Simulation summary

NbVSiGe [#25], under 10 GPa pressure by DFT-PBEsol -> volume 14.1 A^3/atom
ReGe2 [I4/mmm] by PET-MAD-S 1.6 (machine-learned potential) -> lowest zone-center optical phonon frequency (negative if imaginary) 126.6 cm-1
hcp titanium by revTPSS -> theoretical energy gap 0.00 eV [observed: band gap 0 eV (a metal, no gap)]
AlB2N3 [Cm], -2.4% biaxial strain in the (001) plane by rev-vdW-DF2 -> maximum distance from Al to its first-shell neighbors 1.932 Å
α-sodium hydroxide [#63] by DFT-PBE -> enthalpy of formation -1.31 eV/atom [observed: formation enthalpy -1.47 eV/atom (rhombic, 298 K)]
Hg2Cd5S6Te [#160] by PET-OMat-S (machine-learned potential) -> G_VRH 15.94 GPa, Hill Young's modulus E_H 43.03 GPa, elastic constant C11 72.31 GPa, elastic constant C12 35.86 GPa, elastic constant C13 32.88 GPa, elastic constant C33 81.64 GPa
Ga2TeSe [P-3m1], +1.5% uniaxial strain along [1-100] by PBE+D3(BJ) -> theoretical energy gap 0.30 eV [observed: GaTe0.5Se0.5 (alloy, monoclinic, C2/m): band gap 1.8 eV (nanostructure, photoluminescence)]
beta-brass (ZnCu) by LAK -> electronic DOS in a window of about ±0.2 eV centered on the Fermi energy 0.243 states/eV per atom, mean Fermi speed 13.25 10⁵ m/s
Ag5CuSn6 [#164] by CHGNet 0.3.0 (machine-learned potential) -> volume 23.1 A^3/atom
Al3P2Sb [#44], lattice fixed to that of Ga3P2Sb by DFT-PBEsol -> theoretical minimum vertical band gap 0.652 eV
ScGe2SbS5, sheet, +0.5% biaxial strain in its plane by DFT-PBEsol (remark: doubtful) -> VBM depth below vacuum 6.46 eV
ordered Ti0.5Zr0.5O2 [#166], under 10 GPa pressure by LAK -> orientationally averaged effective hole mass (harmonic average) 0.739 m0
TiRu3Al6 [Amm2] by PET-MAD-S 1.6 (machine-learned potential) -> enthalpy of formation -0.60 eV/atom
ordered Cd0.5Zn0.5O [#26], P1 ordered phase, 67% dissimilar pairs by DFT-PBEsol -> volume 13.9 A^3/atom
ordered Sc0.75Ga0.25N [#65] by PBE0 -> theoretical minimum vertical band gap 2.213 eV
RbLuTi2O6 [#38] by DFT-PBEsol (remark: doubtful: it includes the strain energy of another functional's geometry) -> enthalpy of formation -2.99 eV/atom